1. MgSnO2 in P2_1/m, (010) facet, 3.5 Å film: HSE06+D3(BJ) calculated minimum vertical band gap 2.767 eV
2. CuPt-ordered InGaSb2, (11-20) facet, 6.7 Å film: PBE (remark: doubtful: the gap is so narrow that the bands may be crossed or inverted) calculated minimum vertical band gap 0.420 eV; vs expt.: bulk Ga0.5In0.5Sb (alloy, F-43m): band gap = 0.43 eV
3. In3AlGa2P3As3 in P31m, (10-10) surface, 6.2 Å film: HSE06@PBE calculated minimum vertical band gap 1.913 eV
4. Pb5SnO6 in Pm, two-dimensional (2D) nanosheet, 2 layers: LDA calculated minimum vertical band gap 1.763 eV
5. Sb2AsClBr2 in Pmn2_1, two-dimensional (2D) nanosheet, 2 layers: HSE06@PBE (remark: doubtful: the cells may differ in a second way, such as a distortion that only some of them made, so their differences needn't come from the stated change) calculated minimum vertical band gap 1.569 eV
6. Pb2STe in R-3m, (11-20) surface, 4.4 Å film: PBE calculated minimum vertical band gap 1.591 eV
7. MgGeO2 in Pnma: PBEsol calculated minimum vertical band gap 1.184 eV
8. GaAlAs2 in Cm: HSE06@PBE calculated minimum vertical band gap 1.693 eV
9. Na2HCl in R-3m, (11-20) facet, 3.7 Å film: HSE06@PBE calculated minimum vertical band gap 4.522 eV
10. Ga2SeS in C2/m: rev-vdW-DF2 calculated minimum vertical band gap 0.938 eV
11. monoclinic ZrO2, (010) facet, 10.5 Å film: LDA calculated minimum vertical band gap 2.153 eV; vs expt.: bulk ZrO2 (monoclinic, P21/c): smallest direct gap = 5.3 eV (electron energy loss spectroscopy)
12. rock-salt SrS, (001) facet, 17.9 Å film: PBE+D3(BJ) calculated minimum vertical band gap 2.826 eV; vs expt.: bulk SrS (NaCl type, Fm-3m): smallest direct gap = 4.83 eV (single crystal, 2 K, direct gap at X point)
13. AlGa3N4 in Cm, (010) surface, 6.3 Å film: PBEsol calculated minimum vertical band gap 2.071 eV; vs expt.: AlGa3N4 (alloy, P63mc): band gap = 3.95 eV (film, 106 nm, 300 K, spectroscopic ellipsometry)
14. Ga2InP2As in Imm2, (010) facet, 12.0 Å film: PBEsol calculated minimum vertical band gap 0.988 eV
15. Al2AsSb in P-4m2, (100) facet, 14.8 Å film: revTPSS calculated minimum vertical band gap 1.063 eV
16. MgHgTe2 in R3m: HSE06@PBE calculated minimum vertical band gap 0.948 eV